First-principles data

BaFe2HfO6 (R3), +2% biaxial strain in the (10-10) plane by SevenNet-l3i5 (machine-learned potential) => volume 13.3 Å³/atom
MnFe2Ga (I4/mmm) by PBEsol => volume 11.2 Å³/atom
platinum disulfide (PtS2) (P-3m1) by PET-MAD-S 1.6+D3(BJ) (machine-learned potential) (remark: doubtful: it relaxed to a cell whose proportions differ from the given one's by over 8%) => volume 18.5 Å³/atom; vs lab value: volume = 18.26 Å³/atom (diffraction)
Pd2Ni2GeSi3 (Pm) by SevenNet-0 (machine-learned potential) (remark: doubtful: it relaxed to a cell whose proportions differ from the given one's by over 8%) => volume 13.9 Å³/atom
Zn2PCl (P3m1) by r²SCAN => volume 22.5 Å³/atom
CsCl-type PdIn, external pressure of 6 GPa by r²SCAN => volume 16.8 Å³/atom
FeSi-type ruthenium monosilicide (P213) by PBE => volume 13.3 Å³/atom
Ge2Sb2S5 (P-3m1) by LDA => volume 20.9 Å³/atom
Ba2ScTaO6 (Pmm2), -3% uniaxial strain along [100] by PBE => volume 14.2 Å³/atom
SbPbBiO6 (P312) by MACE-MPA-0 (machine-learned potential) => volume 16.1 Å³/atom
TaW (P3m1) by PET-OMAD-S (machine-learned potential) => volume 17.1 Å³/atom
open-framework Si (Si24) (Cmcm), -2.25% biaxial strain in the (001) plane by spline MEAM (force field) => volume 20.6 Å³/atom; vs lab value: unstrained Si (Fd-3m): volume = 20.02 Å³/atom (diffraction)
chalcopyrite beryllium silicon nitride, uniaxial strain ∥ [001]: -1.2% by PET-OMat-S+D3(BJ) (machine-learned potential) => volume 8.3 Å³/atom; vs lab value: unstrained BeSiN2 (Pna21): volume = 8.36 Å³/atom (diffraction)
cubic Ag2O (Pn-3m), -0.8% biaxial strain in the (001) plane by MACE-MPA-0+D3(BJ) (machine-learned potential) => volume 18.0 Å³/atom; vs lab value: unstrained Ag2O (Pn-3m): volume = 17.98 Å³/atom (diffraction)
NaGaTe2 (I4/mcm) by PBEsol => volume 27.6 Å³/atom
Pt2MnGa (Fm-3m) by WC => volume 14.6 Å³/atom
tetradymite-type Sb2SeTe2 (R-3m), +2% biaxial strain in the (0001) plane by LDA => volume 29.2 Å³/atom; vs lab value: unstrained Sb2SeTe2 (R-3m): volume = 30.32 Å³/atom (302 K, diffraction)
ordered Rb0.4K0.6Cl (C2/m), +2% (001) biaxial strain by PBEsol => volume 27.9 Å³/atom
ordered Al0.5In0.5N (Cm), +1.5% (001) biaxial strain by PET-MAD-S 1.6 (machine-learned potential) => volume 13.0 Å³/atom
Sr3TiMoO7 (I4mm) by MACE-MPA-0 (machine-learned potential) => volume 13.8 Å³/atom
Ca2SbTaO6 (I4/m) by PBE => volume 14.0 Å³/atom
CaMg2Sb2 (P-3m1) by PBE => volume 28.9 Å³/atom; vs lab value: volume = 28.51 Å³/atom (diffraction)
Ca3SiS (P3m1) by r2SCAN+SOC => volume 28.5 Å³/atom
Ti3CN2 (Immm) by GFN1-xTB (tight binding) => volume 9.4 Å³/atom
ordered Mg0.25Zn0.75O (P3m1) by PET-OMAD-S (machine-learned potential) => volume 11.8 Å³/atom
CeCdCuO4 (I4mm), +1.5% uniaxial strain along [110] by PBEsol => volume 12.4 Å³/atom
Ba3WS6 (Fm-3m) by r²SCAN => volume 29.0 Å³/atom
wurtzite magnesium telluride by LDA => volume 32.5 Å³/atom; vs lab value: volume = 32.42 Å³/atom (diffraction)
Ag5NiSn2 (Pm) by r²SCAN => volume 17.7 Å³/atom
CsHgSbSe3 (Cmc21) by PET-OMat-S (machine-learned potential) => volume 34.2 Å³/atom
NbMoSe4 (P-6m2) by GFN1-xTB (tight binding) (remark: doubtful: it relaxed to a cell whose proportions differ from the given one's by over 8%) => volume 18.5 Å³/atom
Rb2FCl (P4/mmm) by PBEsol => volume 29.8 Å³/atom